Calculated properties

Within SevenNet-l3i5 (machine-learned potential), AlNbCSi in No. 160 (remark: doubtful: it relaxed to a cell whose proportions differ from the given one's by over 8%) is found to have a G_Hill of 52.93 GPa, a modulus of elasticity (Hill average) of 144.3 GPa, a C11 of 243.6 GPa, a C12 of 124.4 GPa, a C13 of 134.5 GPa and a C33 of 321.5 GPa.
Y₂ScAlO₆ in No. 187 was studied in MACE-MPA-0 (machine-learned potential), where its G_Hill equals 65.63 GPa, its modulus of elasticity (Hill average) equals 171.8 GPa, its C11 equals 213.2 GPa, its C12 equals 112.7 GPa, its C13 equals 117.4 GPa and its C33 equals 227.1 GPa.
Within DFT-PBE, zinc-blende Sn₀.₅Ge₀.₅ is found to have a G_Hill of 28.91 GPa, a modulus of elasticity (Hill average) of 71.77 GPa, a ΔE relative to Pmma of -31.54 meV per atom, an isotropic Poisson ratio (VRH) of 0.241, an empirically predicted hardness HV of 4.366 GPa and a longitudinal sound velocity vl (polycrystalline) of 3.993 km/s.
In the lab, ZnS (P63mc) shows a shear modulus of 33.3 GPa (single crystal), a Young's modulus of 87.3 GPa (single crystal), a C11 of 124 GPa (wurtzite (2H), single crystal, 298 K), a C12 of 60 GPa (wurtzite (2H), single crystal, 298 K), a C13 of 50.9 GPa and a C33 of 140.8 GPa. Within PET-OMAD-S (machine-learned potential), wurtzite zinc sulfide is found to have a G_Hill of 35.03 GPa, a modulus of elasticity (Hill average) of 91.00 GPa, a C11 of 125.5 GPa, a C12 of 56.33 GPa, a C13 of 42.43 GPa and a C33 of 145.3 GPa.
TaCrN₂ in No. 187 was studied in MACE-MPA-0 (machine-learned potential), where its G_Hill equals 107.3 GPa, its modulus of elasticity (Hill average) equals 273.2 GPa, its C11 equals 396.7 GPa, its C12 equals 112.8 GPa, its C13 equals 61.18 GPa and its C33 equals 549.7 GPa.
Within PET-MAD-S 1.6 (machine-learned potential), Ta3Mo5 in Pmmm is found to have a G_Hill of 82.14 GPa, a modulus of elasticity (Hill average) of 213.3 GPa, an isotropic Poisson ratio (VRH) of 0.298, a longitudinal sound velocity vl (polycrystalline) of 4.713 km/s, a polycrystalline transverse sound velocity of 2.526 km/s and a θD from elastic constants of 330.0 K.
Within SevenNet-l3i5+D3(BJ) (machine-learned potential), ScSbSe₂Te in No. 160 is found to have a G_Hill of 18.25 GPa, a modulus of elasticity (Hill average) of 47.04 GPa, a C11 of 71.66 GPa, a C12 of 26.98 GPa, a C13 of 22.69 GPa and a C33 of 51.19 GPa.
PdNiSn₂ in No. 164 was studied in SevenNet-0 (machine-learned potential), where its G_Hill equals 17.38 GPa, its modulus of elasticity (Hill average) equals 49.48 GPa, its C11 equals 117.2 GPa, its C12 equals 99.36 GPa, its C13 equals 95.67 GPa and its C33 equals 158.3 GPa.